First-principles data

| formula | symmetry | system | functional | remark | result | expt. |
|---|---|---|---|---|---|---|
| Ti2NbSi2 | P4/mbm | +1.5% [110] uniaxial strain | PET-OMat-S (machine-learned potential) | without LO-TO splitting | highest zone-center phonon 456 cm⁻¹ | - |
| In2GaAsPSb | Cm | [100]–[010] shear strain: +3.38% | HSE06 hybrid DFT | - | computed smallest direct gap 0.442 eV; energy relative to the unstrained cell 2.578 meV/atom; shear stress 0.888 GPa | - |
| Ni3Sn | I4/mmm | ε_biax = -2% in the (110) plane | r2SCAN meta-GGA | - | density of states within about 0.2 eV of the Fermi level 0.609 states/eV per atom; mean Fermi velocity 4.260 10⁵ m/s; energy relative to the unstrained cell 8.674 meV/atom; mean in-plane stress, positive in tension -5.384 GPa | - |
| Cs2TeI4 | I4/mmm | - | HISS | - | computed smallest direct gap 2.866 eV; hole mass (harmonic mean over directions) 4.513 m_e; shear modulus (Hill average) 3.97 GPa; Young's modulus (Hill average) 9.90 GPa; elastic constant C11 12.19 GPa; elastic constant C12 3.37 GPa | - |
| BTe | Fmm2 | - | DD-RSH-CAM | - | computed band gap 2.04 eV | - |
| Mo2SSe2Te | Pm | ε_biax = -1% in the (001) plane | rVV10 | - | energy relative to the unstrained cell 2.576 meV/atom; mean in-plane stress, positive in tension -1.902 GPa | - |
| TiSn3O8 | C222 | - | PET-OMat-S (machine-learned potential) | - | volume 13.6 Å³ per atom | - |
| WIr2Cu | I4/mmm | - | DFT (PBEsol) | - | volume 13.8 Å³ per atom | - |
| TaNbTiSnS8 | P-1 | - | r2SCAN+D3(BJ) | - | density of states within about 0.4 eV of the Fermi level 0.417 states/eV per atom; highest zone-centre vibration of the computed cell 354.8 cm⁻¹ | - |
| Ta3Mo3Al2C4 | P-3m1 | - | DFT (PBEsol) | without LO-TO splitting | highest zone-center phonon 704 cm⁻¹ | - |
| Ba2Au | P-3m1 | - | vdW-DF2 | - | density of states within about 0.2 eV of the Fermi level 0.892 states/eV per atom; mean Fermi velocity 4.061 10⁵ m/s; shear modulus (Hill average) 5.80 GPa; Young's modulus (Hill average) 15.08 GPa; elastic constant C11 23.91 GPa; elastic constant C12 7.88 GPa | - |
| tetragonal zircon BiVO4 | - | +3% [001] uniaxial strain | DFT (PBEsol) | without LO-TO splitting | highest zone-center phonon 855 cm⁻¹ | unstrained BiVO4 (I41/amd): highest zone-centre phonon 858 cm⁻¹ (Raman) |
| NaInCl4 | I-4 | - | r2SCAN meta-GGA | - | lattice constant a 7.415 Å; density 2.311 g/cm³; mean distance to the nearest neighbour 2.439 Å | - |
| CoAuCu | P3m1 | ε_biax = +2% in the (11-20) plane | r2SCAN+rVV10 | - | density of states within about 0.2 eV of the Fermi level 0.653 states/eV per atom; mean Fermi velocity 4.533 10⁵ m/s; spin polarisation near the Fermi level -58.68 %; largest spin moment on one atom 2.066 μB; energy relative to the unstrained cell 8.346 meV/atom; mean in-plane stress, positive in tension 4.884 GPa | - |
| bcc Ta | - | +1.2% [111] uniaxial strain | MS-PBEl | - | resistivity times mean free path, ρλ (in the basal plane) 4.140 10⁻¹⁶ Ω m²; resistivity times mean free path, ρλ (along c) 4.107 10⁻¹⁶ Ω m²; energy relative to the unstrained cell 1.246 meV/atom; uniaxial stress, positive in tension 2.118 GPa | - |
| InGaI6 | C2 | - | HSE06+D3(BJ) | - | formation energy -0.88 eV per atom | - |